BiSbTe3 in P2/m; HSE06@PBE; theoretical Eg^dir 0.583 eV
(11-20) ordered CdS0.25Se0.25Te0.5 surface in R3m, rhombohedral, d_slab = 11.0 Å; HSE06 hybrid DFT; theoretical Eg^dir 1.982 eV
GaAl4P5 in I-4m2, (100) surface, 3.9 Å film; r2SCAN meta-GGA; theoretical Eg^dir 2.686 eV
beta-Si3N4 in P63/m, (0001) surface, 7.3 Å film; PBE0@PBE; theoretical Eg^dir 3.954 eV; vs lab value: bulk Si3N4 (cubic spinel, Fd-3m): band gap 4.8 eV (powder, soft X-ray absorption and emission spectroscopy)
(110) zinc-blende GaSb surface, d_slab = 11.0 Å; HSE06 hybrid DFT; theoretical Eg^dir 1.240 eV; vs lab value: bulk GaSb (zincblende, F-43m): band gap 0.67 eV (300 K)
SiC3 in R3m; HSE06@PBE; theoretical Eg^dir 4.196 eV
(11-20) MgGeO3 ilmenite surface, d_slab = 7.4 Å; DFT (PBE); theoretical Eg^dir 2.831 eV; vs lab value: bulk MgGeO3 (Pbca): optical gap 5.68 eV (polycrystal, 295 K, diffuse reflectance)
(10-10) wurtzite BN surface, d_slab = 11.0 Å; HSE06@PBE; theoretical Eg^dir 6.223 eV; vs lab value: BN (hexagonal (h-BN), P63/mmc): smallest direct gap 6.4 eV (film, 300 K, photocurrent spectroscopy)
ordered PbSe0.2Te0.8 in C2/m, monoclinic; HSE06 hybrid DFT; theoretical Eg^dir 1.194 eV
GaAlSbBi, slab cut parallel to the (11-20) plane, ca. 9 Å thick, in the ordered crystal's own setting; HSE06@PBE; theoretical Eg^dir 1.187 eV
wurtzite ZnO in P63mc, (10-10) surface, 8.4 Å film; PBE+D3(BJ); theoretical Eg^dir 1.068 eV; vs lab value: bulk ZnO (P63mc): band gap 3.37 eV (300 K)
(100) IrSbTe surface in Pca21, orthorhombic, d_slab = 6.4 Å; HSE06@PBE; theoretical Eg^dir 0.898 eV